{"formula": "AuCd2InSe4", "sg": "Cm", "xc": "DFT-PBEsol", "volume [Å³ per atom]": 27}
{"formula": "NaAu2Cl3", "sg": "No. 139", "xc": "r²SCAN+D3(BJ)", "volume [Å³ per atom]": 23}
{"formula": "WPt5", "sg": "P-62m", "xc": "DFT-r2SCAN", "volume [Å³ per atom]": 15}
{"formula": "CdZnSeTe", "sg": "No. 24", "case": "at 8 gigapascals", "xc": "Stillinger-Weber (force field)", "volume [Å³ per atom]": 25}
{"formula": "SrVZnF6", "sg": "No. 149", "xc": "DFT-r2SCAN", "volume [Å³ per atom]": 14}
{"formula": "Cd2Zn3Se3Te2", "sg": "No. 160", "xc": "Stillinger-Weber (force field)", "volume [Å³ per atom]": 27}
{"formula": "Zn3Cd2In2S8", "sg": "No. 22", "case": "biaxially strained by -2.4% in the (001) plane", "xc": "DFT (LDA)", "volume [Å³ per atom]": 22}
{"formula": "In5SnBi2SbTe", "sg": "No. 1", "xc": "DFT-PBEsol", "volume [Å³ per atom]": 36}
{"formula": "chalcopyrite BeSiN2", "experimental value": "BeSiN2 (Pna21): volume 8.36 Å³/atom (diffraction)", "xc": "MACE-MPA-0 (machine-learned potential)", "volume [Å³ per atom]": 8}
{"formula": "TaNb2W3", "sg": "No. 123", "xc": "DFT-HSE06", "volume [Å³ per atom]": 17}
{"formula": "Cd6Se3STe2", "sg": "No. 5", "xc": "Stillinger-Weber (force field)", "volume [Å³ per atom]": 29}
{"formula": "NiSn4", "sg": "No. 139", "case": "biaxially strained by +1.2% in the (001) plane", "xc": "DFT-PBEsol", "volume [Å³ per atom]": 24}